Formula	Symmetry	Case	observed	Method	Remark	Result
AuCu3-type YTl3	Pm-3m, #221	-	volume = 25.71 Å³/atom (diffraction)	PBEsol	-	average volume per atom 25.7 Å^3/atom
Nb2O5	Pmmn	-	Nb2O5 (orthorhombic, Pbam): band gap = 3.5 eV	HSE06@PBE	-	computed minimum vertical band gap 4.788 eV
orthorhombic Be2ZnF6	C222, #21	+2.4% biaxial (001) strain at constant perpendicular cell length	-	PBEsol	doubtful	harmonic average of the effective mass of holes over crystal directions 4.181 m0
xenotime yttrium(III) phosphate	-	[100], [001] shear strain component = +6.75%	unstrained YPO4 (I41/amd): optical gap = 8.55 eV (powder, 7 K, exciton peak in VUV luminescence excitation spectrum)	optB88-vdW	-	computed band-gap energy 5.89 eV
tetragonal Cs2SnBrClI4	I4mm, #107	+1.5% (001) biaxial strain	-	PET-OMat-S+D3(BJ) (machine-learned potential)	-	average volume per atom 41.7 Å^3/atom
AuCu5Sn6	C2/m	+1.5% uniaxial strain along [100]	-	SevenNet-l3i5 (machine-learned potential)	-	average volume per atom 20.1 Å^3/atom
rhombohedral ordered PbS0.5Se0.5	R-3m, #166	-	-	rSCAN	-	relative energy vs. the C2/m polymorph -1.53 meV/atom
trigonal ordered ZrS1.5Se0.5	P3m1, #156	-	-	PET-OMat-S+D3(BJ) (machine-learned potential)	-	VRH shear modulus G 27.45 GPa; isotropic Young's modulus in the Voigt–Reuss–Hill (VRH) scheme 67.09 GPa; single-crystal elastic constant C11 125.4 GPa; single-crystal elastic constant C12 29.30 GPa; single-crystal elastic constant C13 10.70 GPa; single-crystal elastic constant C33 50.65 GPa